DFT results

revPBE+D3(BJ) gives cristobalite-type boron arsenate [I-4] (+3% biaxial strain in the (110) plane) a theoretical band gap of 4.6 eV.
DFT (PBEsol) predicts that Mn<sub>2</sub>Ta Laves phase (-3% biaxial strain in the (10-10) plane) has a theoretical band gap of 0.0 eV.
rSCAN gives SnAlZr<sub>4</sub> [P-6m2] a theoretical band gap of 0.0 eV.
DFT (r2SCAN) gives Sc2O3 [R-3] a theoretical band gap of 4.7 eV. Measurements on Sc2O3 (Ia-3) find a band gap of 6.3 eV.
WC gives a two-dimensional structure of gallium telluride a theoretical band gap of 1.4 eV.
hybrid DFT (HSE06) gives CeOTe [F-43m] a theoretical band gap of 1.6 eV.
rSCAN gives WCuSe<sub>4</sub> [P2/m] a theoretical band gap of 0.0 eV.
DFT (PBEsol) predicts that In3GaN4 [C2/m] (-1.6% biaxial strain in the (001) plane) has a theoretical band gap of 0.4 eV.